DFT results

rhombohedral calcium subnitride (space group R-3m); BEEF-vdW; atomic volume: 24.3 A^3/atom; vs lab value: volume 24.02 Å³/atom (298 K, diffraction)
C15 CaAl2 (space group Fd-3m); r2SCAN+rVV10; ΔE<sub>f</sub>: -0.37 eV/atom; vs lab value: formation enthalpy -100 kJ/mol
triclinic AgPd(IO<sub>3</sub>)<sub>3</sub> (space group P-1); rVV10; unit cell dimension a: 7.310 Å; b-axis length: 8.038 Å; cell parameter along the c axis: 8.652 Å; α: 63.77 degrees; unit-cell angle β: 76.15 degrees; unit-cell parameter γ: 82.40 degrees
Sm-211 (BaSm<sub>2</sub>CuO<sub>5</sub>); PBEsol (remark: of the electrons alone, at long wavelengths); refractive index: 2.71; birefringence: 0.679
cubic ferrous oxide (space group Fm-3m); vdW-DF-cx (remark: in its own antiferromagnetic order); net magnetization: 0.00 μB per atom
cubic Laves phase ScCo<sub>2</sub>; HSEsol (remark: in its own antiferromagnetic order); net magnetization: 0.00 μB per atom
thortveitite-type manganous pyrophosphate; HSEsol; calculated electronic band gap: 5.25 eV
SrIn2As2 (space group P63/mmc); HSE06+D3; atomic volume: 27.0 A^3/atom